When Cu2In (space group No. 139) is calculated with optB88-vdW, the density of states within about 0.2 eV of the Fermi level is 0.242 states/eV per atom and the mean Fermi velocity is 11.77 10⁵ m/s.
When Sr3CaAu4P4 (space group No. 12) is calculated with DFT (PBEsol), the volume is 21.9 Å³/atom.
We ran HISS on MgZn3O2S2 (space group No. 25) and found that its calculated band gap is 2.96 eV.
We ran DFT (PBEsol) on HfCoAl5 (space group No. 123) and found that its phonon-limited resistivity at 300 K is 10.6 μΩ cm.
When silver fluoride (space group No. 194) (ε_biax = -2.4% in the (0001) plane) is calculated with DFT-LDA (remark: doubtful: it relaxed to a cell whose proportions differ from the given one's by over 8%), the calculated band gap is 0.00 eV. When unstrained AgF (Fm-3m) is measured, the band gap is 2.8 eV (4.8 K).
When K4H3F (space group No. 139) is calculated with HLE17, the hole mass (harmonic mean over directions) is 4.357 m_e.
We ran DFT (r2SCAN) on Zr4GaGeC2 (space group No. 187) and found that its formation energy is -0.90 eV/atom.
When zinc silicon arsenide (space group No. 160) is calculated with DFT (PBEsol), the density of states within about 0.2 eV of the Fermi level is 0.150 states/eV per atom.
We ran DFT-LDA on PbSi3C3Sn (space group No. 6) (ε_biax = +2% in the (001) plane) and found that its volume is 15.3 Å³/atom.
We ran PET-OMAD-S (machine-learned potential) on Cu2ZrP2 (space group No. 164) and found that its lowest optical phonon at the zone centre (negative if imaginary) is 101.0 cm⁻¹.
When RbKPb2S3 (space group Cm) is calculated with r²SCAN+SOC (remark: doubtful), the hole mass (harmonic mean over directions) is 0.456 m_e.
We ran hybrid DFT (HSE06) on IrNi2GaB (space group No. 123) (remark: without LO-TO splitting) and found that its highest zone-center phonon frequency is 715 cm-1.
When GeMoTe3 (space group No. 148) is calculated with r²SCAN+rVV10, the density of states within about 0.2 eV of the Fermi level is 0.160 states/eV per atom, the spin polarisation near the Fermi level is -4.56 % and the largest spin moment on one atom is 2.527 μB.
When Ta2Ru3IrAl2 (space group P4mm) is calculated with rSCAN (remark: doubtful: it includes the strain energy of another functional's geometry), the formation energy is -0.72 eV/atom.
We ran DFT (PBEsol) on La6IrO12 (space group R-3) and found that its largest spin moment on one atom is 1.131 μB.
When Cu2TlAlSe3S (space group No. 1) is calculated with r²SCAN+SOC, the formation energy is -0.54 eV/atom.
When Be3CdZn3S7 (space group No. 160) is calculated with DFT (PBEsol), the volume is 17.7 Å³/atom.
We ran DFT (PBEsol) on CaMnRhP2 (space group I-4m2) (-0.5% uniaxial strain along [100]) (remark: without LO-TO splitting) and found that its highest zone-center phonon frequency is 399 cm-1.
We ran hybrid DFT (HSE06) on BaHfSb2O8 (space group No. 12) (constrained to the BaHfAs2O8 lattice) and found that its calculated smallest direct gap is 4.233 eV.
We ran vdW-DF2 on orthorhombic copper germanate (ε_biax = +1% in the (001) plane) (remark: not the ground state) and found that its largest spin moment on one atom is 0.000 μB.
When KHSe (space group No. 160) is calculated with optPBE-vdW, the hole mass (harmonic mean over directions) is 0.866 m_e, the shear modulus (Hill average) is 5.90 GPa, the Young's modulus (Hill average) is 15.51 GPa, the elastic constant C11 is 24.56 GPa and the elastic constant C12 is 12.73 GPa.
When kawazulite (Bi2Te2Se) is calculated with GFN1-xTB (tight binding), the volume is 28.4 Å³/atom.
When hafnon (hafnium silicate) (ε_biax = -1% in the (110) plane) is calculated with DFT (PBEsol) (remark: without LO-TO splitting), the highest zone-center phonon frequency is 1021 cm-1. Measurements on unstrained HfSiO4 (I41/amd) find a highest zone-centre phonon of 1022 cm⁻¹ (powder, Raman spectroscopy).
We ran DFT (PBEsol) on CsCoS2 (space group No. 71) and found that its volume is 25.8 Å³/atom.
When RuCuAl4 (space group No. 156) is calculated with MS-B86bl, the volume is 14.9 Å³/atom.
When galena (PbS) (space group Fm-3m) (+1% biaxial strain in the (111) plane) is calculated with DFT-LDA (remark: without LO-TO splitting), the highest zone-center phonon frequency is 82 cm-1. As measured, unstrained PbS (Fm-3m) has a highest zone-centre phonon of 65 cm⁻¹ (at 300 K).
When MgZnAl (space group No. 216) is calculated with DFT (PBEsol) (remark: without LO-TO splitting), the highest zone-center phonon frequency is 247 cm-1.
We ran DFT (r2SCAN) on YCo4Ga (space group No. 216) (uniaxially strained by -1% along [001]) and found that its net magnetic moment is 1.09 μB/atom. Experiment gives unstrained YCo4Ga (alloy, P6/mmm) a saturation moment per atom of 0.7167 μB (4 K, magnetisation to 9 T).
We ran r²SCAN+rVV10 on MgCd3S2Se2 (space group R3m) and found that its volume is 26.1 Å³/atom.
When TaW3C2N2 (space group No. 156) is calculated with MS0 (remark: doubtful: it includes the strain energy of another functional's geometry), the formation energy is -0.08 eV/atom.
We ran r²SCAN0 on YScIn2N4 (space group P2/m) (+1.2% biaxial strain in the (001) plane) and found that its calculated smallest direct gap is 4.011 eV.
When Ca2BiSbO6 (space group R3) is calculated with SevenNet-0 (machine-learned potential), the volume is 14.6 Å³/atom.